Simulation summary

* Cl$_{7}$FeS in #1: r2SCAN+D3(BJ) calculated band-gap energy 1.97 eV
* Al$_{3}$Ir$_{2}$PdZr$_{3}$ in #189: DFT-HSE06 calculated band-gap energy 0.00 eV
* RbTlP in C2/m: DFT-r2SCAN (remark: doubtful: the gap is so narrow that the bands may be crossed or inverted) calculated band-gap energy 0.08 eV
* Mg$_{3}$O$_{6}$Y$_{2}$ in #160: evGW0@r2SCAN calculated band-gap energy 4.14 eV
* As$_{2}$Be in #15, under biaxial strain of +0.8% in the (001) plane: TPSSh calculated band-gap energy 0.96 eV
* GaIr$_{3}$ in #225: LDA (VWN) calculated band-gap energy 0.00 eV
* N$_{2}$PbZr in #166: BEEF-vdW calculated band-gap energy 0.21 eV
* YRu2GeSi in I4mm: PBEsol+DMFT calculated band-gap energy 0.00 eV
* Cd$_{5}$SSe$_{5}$Zn in #156, under biaxial strain of -1% in the (0001) plane: DFT-HSE06 calculated band-gap energy 1.54 eV
* CoGe$_{2}$Ta in #129: DFT-r2SCAN calculated band-gap energy 0.00 eV
* alpha-BaCu$_{2}$Se$_{2}$: M06-HF calculated band-gap energy 6.97 eV; vs expt.: band gap = 1.63 eV (diffuse reflectance)
* Hf3B2N in P-3m1, +2.4% uniaxial strain along [0001]: DFT-r2SCAN calculated band-gap energy 0.00 eV